r2SCAN+U+rVV10 run on V6O5F19 in P1 finished: calculated band gap = 1.8 eV
HSE06 run on Ba2Zn2P3 in C2/m finished: calculated band gap = 0.6 eV
HSE06 run on Fr2UBr6 in Fm-3m finished: calculated band gap = 3.0 eV
HSE06 run on Ba3Ti2O7 in I4/mmm finished: calculated band gap = 3.4 eV
HSE06 run on tetragonal Au6 Sn2 Sr1 in P4/mmm finished: calculated band gap = 0.0 eV
HSE06 run on ZrFeCoGa in F-43m finished: calculated band gap = 0.0 eV
HSE06 run on triclinic Ba1 Ca1 La1 O6 Sb1 in P-1 finished: calculated band gap = 5.4 eV
HSE06 run on monoclinic F5 Fe1 Mg1 in P21/c finished: calculated band gap = 5.2 eV
HSE06 run on Co2Ta2O7 in C2/m finished: calculated band gap = 4.3 eV
r2SCAN run on monoclinic Au7 La3 Si4 in C2/m finished: calculated band gap = 0.0 eV
HSE06 run on rhombohedral Na3 Pu3 Sb1 Se8 in R-3m finished: calculated band gap = 0.0 eV
HSE06 run on KDy2Cl7 in P21/c (remark: 4f levels left out) finished: calculated band gap = 5.8 eV
HSE06 run on Pu2H5 in I41/amd finished: calculated band gap = 0.0 eV
HSE06 run on tetragonal Ge1 N1 Sr1 in P4/nmm finished: calculated band gap = 0.0 eV
HSE06 run on CsLi6NbO6 in R-3m finished: calculated band gap = 5.2 eV
HSE06 run on tetragonal Ca2 Ir3 Rh1 Si4 in P-4m2 finished: calculated band gap = 0.0 eV
HSE06 run on InSb2S4Cl in C2/m finished: calculated band gap = 2.2 eV [lab value: band gap 1.8 eV (UV-vis diffuse reflectance)]
r2SCAN+rVV10 run on CsHICl in Pm finished: calculated band gap = 4.3 eV
HSE06 run on cubic Ag3 Ni4 O12 Sr1 in Im-3 finished: calculated band gap = 0.0 eV
HSE06 run on rhombohedral Fe8 Ge1 Si3 Ti4 in R-3m finished: calculated band gap = 1.9 eV
HSE06 run on sodalite-type Li4Ga3Si3O12Cl finished: calculated band gap = 6.2 eV
r2SCAN+U run on monoclinic Cr1 Li3 O8 V4 in C2/m finished: calculated band gap = 0.1 eV
HSE06 run on monoclinic Cr1 Ir2 Na2 S6 in C2/m finished: calculated band gap = 0.1 eV
HSE06 run on tetragonal Ca1 Ge1 Se2 in P4/mmm finished: calculated band gap = 0.8 eV
r2SCAN run on Heusler Ru2TiSn in Fm-3m finished: calculated band gap = 0.1 eV
r2SCAN+rVV10 run on triclinic C4H20N18O2 in P-1 finished: calculated band gap = 4.4 eV
HSE06 run on monoclinic C7H6Br2N4Zn in P21/c finished: calculated band gap = 4.2 eV
HSE06 run on tetragonal Hg1 K2 Po4 Sn1 in I-42m finished: calculated band gap = 0.5 eV
HSE06 run on monoclinic Au2 Ni1 Pd6 in C2/m finished: calculated band gap = 0.0 eV
HSE06 run on triclinic C14H6BiClN2O4 in P-1 finished: calculated band gap = 3.2 eV
r2SCAN run on orthorhombic In4 Rh2 Zr5 in Pbam finished: calculated band gap = 0.0 eV
HSE06 run on monoclinic B1 C3 F5 K1 in P21/c finished: calculated band gap = 5.2 eV